Computed values

MACE-MPA-0 (machine-learned potential) run on L10 VIr finished: shear modulus (VRH average) = 116.8 GPa, VRH-averaged elastic modulus E = 305.2 GPa, second-order elastic constant C11 = 475.6 GPa, second-order elastic constant C12 = 110.9 GPa, second-order elastic constant C13 = 193.1 GPa, second-order elastic constant C33 = 412.9 GPa
PET-OMat-S (machine-learned potential) run on MnGe3SSe3 (Cm) (remark: not the ground state) finished: shear modulus (VRH average) = 10.37 GPa, VRH-averaged elastic modulus E = 28.38 GPa, ν_VRH = 0.368, longitudinal wave velocity of the polycrystalline aggregate = 3.135 km/s, transverse elastic wave velocity in the polycrystal = 1.432 km/s, elastic Debye temperature θ_D = 170.9 K
PBEsol run on alpha-CsPbCl3 finished: shear modulus (VRH average) = 10.15 GPa, VRH-averaged elastic modulus E = 26.89 GPa, second-order elastic constant C11 = 60.09 GPa, second-order elastic constant C12 = 8.17 GPa, second-order elastic constant C44 = 4.76 GPa; vs measured: shear modulus = 5.67 GPa (cubic perovskite, single crystal, 323 K, isotropic Hill average from single-crystal elastic constants, ultrasonic pulse), C44 = 5.04 GPa (by ultrasound)
SevenNet-0 (machine-learned potential) run on rhombohedral PdAuSn6 intermetallic (No. 148) finished: shear modulus (VRH average) = 8.54 GPa, VRH-averaged elastic modulus E = 24.36 GPa, second-order elastic constant C11 = 70.92 GPa, second-order elastic constant C12 = 56.18 GPa, second-order elastic constant C13 = 48.15 GPa, second-order elastic constant C33 = 60.66 GPa
PET-OMAD-S (machine-learned potential) run on tetragonal Be2SnPbBi4 intermetallic (No. 82) finished: shear modulus (VRH average) = 17.97 GPa, VRH-averaged elastic modulus E = 47.19 GPa, second-order elastic constant C11 = 57.45 GPa, second-order elastic constant C12 = 35.41 GPa, second-order elastic constant C13 = 33.96 GPa, second-order elastic constant C33 = 57.21 GPa
PET-OMAD-S (machine-learned potential) run on orthorhombic lutetium scandium niobium silicide (LuScNb2Si2) (No. 46) finished: shear modulus (VRH average) = 42.15 GPa, VRH-averaged elastic modulus E = 111.6 GPa, highest Γ-point phonon frequency of the simulation cell = 322.9 cm-1, ν_VRH = 0.324, longitudinal wave velocity of the polycrystalline aggregate = 4.854 km/s, transverse elastic wave velocity in the polycrystal = 2.479 km/s
PET-OMAD-S (machine-learned potential) run on tetragonal yttrium palladium zinc silicide (Y2Pd3ZnSi4) (No. 115) finished: shear modulus (VRH average) = 39.82 GPa, VRH-averaged elastic modulus E = 108.1 GPa, second-order elastic constant C11 = 168.2 GPa, second-order elastic constant C12 = 85.25 GPa, second-order elastic constant C13 = 116.5 GPa, second-order elastic constant C33 = 166.6 GPa
PBEsol run on cubic rubidium lithium tantalum oxide (RbLi3Ta4O12) (No. 204) finished: shear modulus (VRH average) = 113.3 GPa, VRH-averaged elastic modulus E = 264.9 GPa, second-order elastic constant C11 = 352.9 GPa, second-order elastic constant C12 = 23.32 GPa, second-order elastic constant C44 = 87.85 GPa
r2SCAN run on tetragonal Y2Zn2Cd intermetallic (No. 127), on the lattice of Y2Zn2In finished: shear modulus (VRH average) = 37.84 GPa, VRH-averaged elastic modulus E = 95.24 GPa, second-order elastic constant C11 = 114.3 GPa, second-order elastic constant C12 = 35.70 GPa, second-order elastic constant C13 = 49.32 GPa, second-order elastic constant C33 = 94.29 GPa
MACE-MPA-0 (machine-learned potential) run on tetragonal scandium iron gallium germanide (Sc2FeGa4Ge2) (No. 139) finished: shear modulus (VRH average) = 43.04 GPa, VRH-averaged elastic modulus E = 111.1 GPa, second-order elastic constant C11 = 149.0 GPa, second-order elastic constant C12 = 40.81 GPa, second-order elastic constant C13 = 65.03 GPa, second-order elastic constant C33 = 159.3 GPa
MACE-MPA-0 (machine-learned potential) run on orthorhombic Mg2Hg2S3Se (No. 35), on the lattice of Mg2Cd2S3Se finished: shear modulus (VRH average) = 15.38 GPa, VRH-averaged elastic modulus E = 42.03 GPa, ν_VRH = 0.367, longitudinal wave velocity of the polycrystalline aggregate = 3.801 km/s, transverse elastic wave velocity in the polycrystal = 1.744 km/s, elastic Debye temperature θ_D = 198.4 K
MACE-MPA-0 (machine-learned potential) run on Hf2TaGe6 (C222) finished: shear modulus (VRH average) = 90.01 GPa, VRH-averaged elastic modulus E = 224.4 GPa, ν_VRH = 0.247, longitudinal wave velocity of the polycrystalline aggregate = 5.059 km/s, transverse elastic wave velocity in the polycrystal = 2.933 km/s, elastic Debye temperature θ_D = 375.6 K